DFT results

We ran optB88-vdW on AlB2-type LuB2 and found that its formation energy is -0.72 eV/atom. When the barium nickel fluoride BaNiF4 (space group No. 36) is calculated with PBE (remark: in its own antiferromagnetic order), the magnetic moment is 0.00 μB/atom. When perovskite NiKF3 (space group No. 221) is calculated with r2SCAN, the isotropic shear modulus is 47.6 GPa, the isotropic Young's modulus is 122 GPa, the isotropic Poisson's ratio is 0.277, the elastic constant C11 is 176 GPa, the elastic constant C12 is 48.5 GPa and the elastic constant C13 is 48.5 GPa. Measurements on it find a shear modulus of 45.6 GPa (cubic perovskite, 298 K, Hill average of measured single-crystal elastic constants, ultrasonic pulse) and a Poisson's ratio of 0.273 (cubic perovskite, 298 K, Hill average of measured single-crystal elastic constants, ultrasonic pulse). When EuSe2 (space group I4/mcm) is calculated with r²SCAN0 (remark: in its own antiferromagnetic order), the magnetic moment is 0.00 μB/atom. Measurements on it find a saturation moment per atom of 2.333 μB (tetragonal, single crystal, in a saturating field, 2 K, isothermal magnetisation). When ZnBa2Si2O7 (space group No. 15) is calculated with r2SCAN, the cohesive energy is 5.90 eV per atom. When cubic Laves phase Fe2Y is calculated with PBEsol, the spin moment of Fe is 1.69 μB. In experiments on it, the ordered moment is 1.77 μB (cubic, for Fe, from net magnetization and neutron Y moment). We ran vdW-DF2 on chalcopyrite ZnGeAs2 and found that its lattice constant a is 5.931 Å and its lattice constant c is 11.739 Å. Measurements on it find a = 5.67, c = 11.14 Å (chalcopyrite). We ran PBE on In2Na2SiS6 (space group No. 9) and found that its lattice constant a is 12.146 Å, its lattice constant b is 8.009 Å, its lattice constant c is 12.463 Å and its cell angle β is 108.14 degrees.